PET-MAD-S 1.6 (machine-learned potential) predicts that magnesium zinc fluoride (MgZnF4) (Cmmm, orthorhombic) has a bulk modulus of 106 GPa.
PBE gives iron cobalt gallium carbide (Fe3Co3Ga2C) (P4mm, tetragonal) (external pressure of 6 GPa) a lattice constant a of 3.710 Å, a lattice constant c of 7.086 Å, a density of 8.443 g/cm³, a mean distance to the nearest neighbour of 2.157 Å, a shortest distance from Ga to its first shell of neighbours of 2.549 Å and a longest distance from Ga to its first shell of neighbours of 2.627 Å.
PBEsol gives InAl3P2As2 (P3m1, trigonal) (with the lattice vectors of GaAl3P2As2) a mean electron mass of 0.35 m_e.
LDA gives niobium tungsten sulfide (NbWS4) (P-6m2, hexagonal) (-0.5% (0001) biaxial strain) a density of states within about 0.2 eV of the Fermi level of 0.410 states/eV per atom, an energy relative to the unstrained cell of 0.874 meV/atom and a mean in-plane stress, positive in tension of -1.442 GPa.
PBE predicts that MgHgF4 (Cmmm) (-0.8% biaxial strain in the (100) plane) has a longest distance from Mg to its first shell of neighbours of 2.068 Å and a strain normal to the (100) plane of 0.503 %.
PBEsol predicts that PdPtNi2 intermetallic (Cmmm, orthorhombic) has a volume of 13 Å³/atom.
PBE gives scandium aluminum nitride (ScAlN2) (P4/mmm, tetragonal) an energy of formation of -1.4 eV/atom.
PET-OMAD-S+D3(BJ) (machine-learned potential) gives tin magnesium oxide (SnMgO2) (P4mm, tetragonal) a volume of 16 Å³/atom.
PBEsol predicts that rhombohedral BaTiO3 (R3m, rhombohedral) (+3% (0001) biaxial strain, out-of-plane dimension fixed) has a mean distance to the nearest neighbour of 2.051 Å, a shortest distance from Ba to its first shell of neighbours of 2.785 Å and a longest distance from Ba to its first shell of neighbours of 2.949 Å.
RPBE predicts that sodium copper selenide (NaCuSe) (P4/nmm, tetragonal) has a lowest optical phonon at the zone centre (negative if imaginary) of 49.89 cm⁻¹.
Vashishta (force field) gives low cristobalite (SiO2) a volume of 14 Å³/atom. Experiment gives SiO2 (P41212) a volume of 14.27 Å³/atom (diffraction).
PBEsol predicts that iron nickel phosphide (FeNiP) (Pm, monoclinic) (+2% (010) biaxial strain) has a net moment of 0.4 μB/atom.
LDA (VWN) predicts that ScPSe2Te2 (P-6m2) has a density of states within about 0.2 eV of the Fermi level of 0.660 states/eV per atom.
PBEsol gives hafnium oxide (Hf3O) (P312, trigonal) (with the lattice vectors of Ti3O) a mean distance to the nearest neighbour of 2.109 Å and a mean distance from the Hf site to its 2 nearest neighbours of 2.110 Å.
PBE gives Cd2SeTe (R-3m, rhombohedral) a volume of 26 Å³/atom.
PBEsol predicts that Fe2CoMn intermetallic (P4/mmm, tetragonal) has a lowest optical phonon at the zone centre (negative if imaginary) of 210.7 cm⁻¹.
LDA predicts that tin zinc oxide (SnZnO2) (C2/m, monoclinic) (remark: doubtful: the gap is so narrow that the bands may be inverted) has a mean electron mass of 0.14 m_e.
HSE06@PBE gives gallium aluminum arsenide (GaAlAs2) (P1, triclinic) (chemically ordered, Cm) a calculated band gap of 2.0 eV.
PBE+D3(BJ) predicts that Ga2SeS (P-6m2) has a volume of 23 Å³/atom.
PBE predicts that MnFeAsCl (P3m1, trigonal) (external pressure of 4 GPa) has a mean Fermi velocity of 2.755 10⁵ m/s and a largest spin moment on one atom of 3.990 μB.
LDA gives SnGeTe2 (P2_1/m, monoclinic) (remark: doubtful: the gap is so narrow that the bands may be inverted) a hole mass (harmonic mean over directions) of 0.093 m_e.
PBE predicts that BAl3As4 (P-4m2, tetragonal) has a volume of 21 Å³/atom.
SCAN predicts that lithium lead oxide (Li2PbO2) (C2/c, monoclinic) has a mean electron mass of 0.64 m_e.
LDA predicts that Sn2BiBr (Amm2) (at 1.5 GPa) (remark: doubtful: it relaxed to a cell whose proportions differ from the given one's by over 8%) has a density of states within about 0.2 eV of the Fermi level of 0.413 states/eV per atom and a mean Fermi velocity of 7.555 10⁵ m/s.
r²SCAN gives CaVFeO4 (Pnma) a largest spin moment on one atom of 4.040 μB.
PBE+D3(BJ) predicts that InSbSe3 (R3m, rhombohedral) has a mean electron mass of 0.20 m_e.
SevenNet-l3i5 (machine-learned potential) predicts that lead zinc sulfide (PbZnS2) (R-3m, rhombohedral) has a volume of 21 Å³/atom.
PBEsol gives yttrium tantalum oxide (YTaO4) (P-4m2, tetragonal) (remark: doubtful) a mean electron mass of 0.65 m_e.
PBEsol predicts that SrCaFeNbO6 (F-43m, cubic) has a lattice constant a of 7.688 Å, a density of 5.445 g/cm³ and a mean distance to the nearest neighbour of 2.056 Å.
SevenNet-0+D3(BJ) (machine-learned potential) predicts that Mg4SnSiO8 (F-43m, cubic) (remark: without LO-TO splitting) has a top optical phonon of 771 cm-1.
r²SCAN gives titanium tantalum vanadium carbide (Ti4Ta3VC8) (C2/m, monoclinic) (+2.4% [001] uniaxial strain) a lattice constant a of 10.68 Å, a lattice constant b of 6.152 Å, a lattice constant c of 5.477 Å, a density of 8.654 g/cm³, a mean distance to the nearest neighbour of 2.170 Å and a shortest distance from Ta to its first shell of neighbours of 2.196 Å.
PET-MAD-S 1.6 (machine-learned potential) predicts that a sheet of In2SeS has a mean in-plane Young's modulus of the sheet of 53.65 N/m.